Sn2CSi5 (Pm) by r2SCAN -> calculated energy gap 0.00 eV
TiTa (Cmmm, orthorhombic), fixed HfTa cell by RPBE -> average DOS within approximately ±0.2 eV of the Fermi level 1.972 states/eV per atom, average Fermi velocity 3.193 10⁵ m/s
Fe₂IrNi₃B₆ (Amm2, orthorhombic) by SevenNet-0 (machine-learned potential) (remark: doubtful: it relaxed to a cell whose proportions differ from the given one's by over 8%) -> lowest zone-center optical phonon frequency (negative if imaginary) 64.30 cm^-1
Ge₂Sb₂S₅ (P3̄m1, trigonal) by LDA -> hole effective mass (harmonic mean over directions) 0.367 m₀
LaTa₃O₉ (C2/m, monoclinic), -0.8% axial strain in the [001] direction by PBEsol -> volume 14.0 Å3/atom; vs expt.: unstrained LaTa3O9 (Pnma): volume 12.11 Å³/atom (diffraction)
InGaPAs (R3m, rhombohedral) by PET-OMat-S (machine-learned potential) (remark: without LO-TO splitting) -> highest optical phonon frequency at Γ 326 cm^-1
Ba5Cr5O14 (C2/m) by r2SCAN -> highest spin moment of any atom 2.760 μ_B; vs expt.: Ba5Cr5O14 (5-layer polytype, P-3m1): ordered moment 0.9 μB (for Cr, 5 K, neutron powder diffraction)
CdZnTe₂ (R3m, rhombohedral), pressure: 2 GPa by PBE -> volume 31.3 Å3/atom